DFT results

monoclinic NaCrO$_{2}$ (space group No. 12) | r2SCAN | average electron effective mass: 1.17 mₑ
tetragonal Cd$_{2}$SeTe (space group No. 115), +3% biaxial strain in (001), no Poisson relaxation | PBEsol | frequency of the lowest Γ-point optical mode (negative values denote imaginary frequencies): 44.31 1/cm
monoclinic HfZrTi$_{2}$Si$_{4}$ (space group No. 6), +1.2% isotropic strain within the (001) plane | PBEsol | a-axis lattice constant: 5.180 Å | b-axis lattice constant: 3.734 Å | unit-cell edge length c: 6.641 Å | density ρ: 6.178 g/cm³ | average nearest-neighbor distance: 2.543 Å | minimum first-shell coordination distance d$_{min}$ of Hf: 2.668 Å
hexagonal Si$_{2}$GeC (space group No. 186), +4.5% isotropic strain within the (0001) plane | PBE | density of states at the Fermi level: 0.166 states/eV per atom | strain energy E$_{s}$: 36.61 meV per atom | mean in-plane normal stress in the tension-positive convention: 8.259 GPa
rhombohedral Ca$_{3}$InNiO$_{6}$ (space group No. 167) | r2SCAN | largest single-site spin moment (m$_{max}$): 0.990 μ_B
trigonal In$_{3}$Ga$_{3}$Al$_{2}$N$_{8}$ (space group No. 156) | PET-OMat-S (machine-learned potential) | atomic volume: 13.0 A^3/atom
monoclinic Y$_{3}$Sc$_{2}$In$_{3}$N$_{8}$ (space group No. 8), +1% isotropic strain within the (010) plane | r2SCAN | strain energy E$_{s}$: 2.906 meV per atom | mean in-plane normal stress in the tension-positive convention: 3.775 GPa
TiP (space group P-6m2) | r2SCAN (remark: doubtful: it includes the strain energy of another functional's geometry) | total energy with respect to the P63/mmc structure: 67.97 meV per atom
cubic Sc$_{3}$AlN (space group No. 221) | PBEsol | formation energy per atom: -1.17 eV atom⁻¹
Pt2SSe3 (space group P-1) | LDA | DOS near E$_{F}$ (about ±0.4 eV): 0.239 states/eV per atom
orthorhombic PtSi (space group No. 62), external pressure of 12 GPa | PET-MAD-S 1.6 (machine-learned potential) | atomic volume: 14.2 A^3/atom; vs experiment: PtSi (Pnma) at ambient pressure: volume 14.79 Å³/atom (diffraction)
rhombohedral Li$_{7}$TaO$_{6}$ (space group No. 146), +1.5% isotropic strain within the (0001) plane | r2SCAN (remark: doubtful) | average electron effective mass: 2.74 mₑ